GeNb3S6 (P63/mcm): theory against experiment

Volume
- calculated, r2SCAN+rVV10: 19.48 Å³/atom
- calculated, GGA-PBE: 20.07 Å³/atom
- calculated, r2SCAN meta-GGA: 19.82 Å³/atom
- experiment: 19.47 Å³/atom (diffraction)